orthorhombic AgVO8I2 (Pccn) / r2SCAN+D3 / a-axis length: 10.674 Å / b-axis lattice constant: 17.351 Å / unit-cell edge length c: 14.089 Å
delafossite CrCuO2 / r2SCAN0 (remark: without LO-TO splitting) / highest optical phonon frequency at Γ: 742 cm⁻¹ [experimental value: highest zone-centre phonon = 702.7 cm⁻¹ (3-layer polytype, powder, Raman)]
hexagonal Bi3TeO9B (P63) / r2SCAN0 / formation energy: -1.5 eV per atom
awaruite (Ni3Fe) / r²SCAN / orientation-averaged shear modulus G: 105 GPa / Young's modulus of a randomly oriented polycrystal: 270 GPa / orientation-averaged Poisson's ratio: 0.286 / elastic stiffness coefficient c11: 296 GPa / elastic stiffness coefficient c12: 167 GPa / elastic stiffness coefficient c13: 167 GPa [experimental value: C11 = 250.8 GPa (rectangular parallelepiped resonance), C12 = 148 GPa (298 K)]
chalcopyrite InLiTe2 (I-42d), geometry optimized at the r²SCAN+rVV10 level / B3LYP / theoretical lowest direct bandgap: 2.61 eV [experimental value: band gap = 1.5 eV (tetragonal, direct)]
tetragonal ScCu2 intermetallic (I4/mmm) / revPBE+D3 / a-axis length: 3.214 Å / unit-cell edge length c: 8.198 Å
CsCl-type CsBr (Pm-3m) / vdW-DF2 / ωTO(Γ): 68.0 cm⁻¹ [experimental value: zone-centre TO phonon = 73 cm⁻¹ (CsCl type, infrared reflectivity oscillator fit)]
monoclinic potassium tungsten oxide K2WO4 (C2/m) / vdW-DF2 / a-axis length: 12.547 Å / b-axis lattice constant: 6.213 Å / unit-cell edge length c: 7.669 Å / β: 116.01 degrees [experimental value: a = 12.39, b = 6.105, c = 7.56 Å (crystal structure determination, on the paper's own axes)]
fluorite CdF2 / r2SCAN+D4 / a-axis length: 5.376 Å [experimental value: a = 5.389 Å (fluorite)]
Magnéli phase V4O7 / BLYP / formation energy: -2.5 eV per atom [experimental value: formation enthalpy = -631 kcal/mol (298 K)]
rhombohedral SrNa2GeS4 (R3c) / r2SCAN-L / a-axis length: 23.558 Å / unit-cell edge length c: 6.926 Å [experimental value: a = 23.543, c = 6.946 Å (296 K, diffraction)]
TlInP2Se6 (P-1) / r²SCAN / a-axis length: 6.530 Å / b-axis lattice constant: 7.838 Å / unit-cell edge length c: 12.259 Å / lattice angle α: 101.48 degrees / β: 93.61 degrees / lattice angle γ: 111.84 degrees
rock-salt PbSe (Fm-3m) / RPBE / orientation-averaged shear modulus G: 25.2 GPa / Young's modulus of a randomly oriented polycrystal: 62.9 GPa / orientation-averaged Poisson's ratio: 0.247 / elastic stiffness coefficient c11: 100 GPa / elastic stiffness coefficient c12: 12.2 GPa / elastic stiffness coefficient c13: 12.2 GPa [experimental value: shear modulus = 25.9 GPa (clausthalite), Young's modulus = 66.9 GPa (clausthalite), Poisson's ratio = 0.29 (300 K, ultrasonic pulse-echo), C11 = 124 GPa (300 K), C12 = 19.3 GPa (300 K)]
orthorhombic rubidium copper zirconium sulfide RbCuZrS3 (Cmcm) / r²SCAN / formation energy: -1.5 eV per atom
orthorhombic indium telluride In4Te3 (Pnnm) / r2SCAN+D3 / theoretical lowest direct bandgap: 0.34 eV [experimental value: band gap = 0.46 eV]
rhombohedral sodium tantalum oxide Na2Ta4O11 (R-3c) / r2SCAN+rVV10, corrected for spin-orbit coupling / theoretical lowest direct bandgap: 4.08 eV [experimental value: smallest direct gap = 4.5 eV (powder, UV-vis diffuse reflectance)]
alpha-Cs3Sb2Cl9 (P321) / PBE+D3 / formation energy: -1.6 eV per atom
alpha-Co (P63/mmc) / revPBE+D3 / B0: 236 GPa [experimental value: bulk modulus = 191.4 GPa (isothermal)]
braunite (Mn7SiO12) / optB86b-vdW / atomic volume: 10 Å^3/atom [experimental value: volume = 10.19 Å³/atom (diffraction)]
CsTi3Bi5 (P6/mmm) / PBE, Reuss's bound, as under hydrostatic pressure / B0: 15 GPa
Ag2CrO4 (Pnma), on the r2SCAN structure / G0W0@HSE06 / theoretical lowest direct bandgap: 2.73 eV
cubic Ag3PO4, geometry: r2SCAN / r2SCANh / theoretical bandgap energy: 1.5 eV
brucite MgO2H2 / r2SCANh (remark: without LO-TO splitting) / highest optical phonon frequency at Γ: 3889 cm⁻¹ [experimental value: highest zone-centre phonon = 3650 cm⁻¹ (layered 1T brucite type, Raman spectroscopy)]
Fe3Al2Si3O12 (Ia-3d) / AM05 / a-axis length: 11.503 Å [experimental value: a = 11.51 Å (almandite (garnet, S1_4))]
chalcopyrite AlAgSe2 / rev-vdW-DF2 / a-axis length: 5.997 Å / unit-cell edge length c: 11.012 Å [experimental value: a = 5.968 Å]
HgCr2Se4 (Fd-3m) / r²SCAN / atomic volume: 23 Å^3/atom
cubic perovskite CoKF3 / AM05 (remark: the same as without the splitting, since it is a metal in AM05) / ω_max(Γ) with LO-TO splitting: 409 cm⁻¹
FeGdO3 perovskite / GGA-PBEsol / a-axis length: 5.615 Å / b-axis lattice constant: 7.566 Å / unit-cell edge length c: 5.270 Å [experimental value: a = 5.578 Å (powder XRD, on the paper's own axes)]
orthorhombic LiCsSO4 (Pnma) / revPBE / atomic volume: 18 Å^3/atom [experimental value: volume = 16.25 Å³/atom (diffraction)]
C15 V2Zr (Fd-3m) / r2SCAN+D4 / atomic volume: 17 Å^3/atom [experimental value: volume = 17.15 Å³/atom (diffraction)]
orthorhombic molybdenum bromide MoBr3 (Pmmn) / HSE / a-axis length: 6.251 Å / b-axis lattice constant: 12.880 Å / unit-cell edge length c: 7.431 Å [experimental value: a = 6.06, b = 11.423, c = 6.595 Å (diffraction, on the paper's own axes)]
orthorhombic barium bismuth indium sulfide Ba2BiInS5 (Cmc21), geometry optimized at the r²SCAN+rVV10 level / HSE / theoretical bandgap energy: 2.3 eV [experimental value: band gap = 1.55 eV]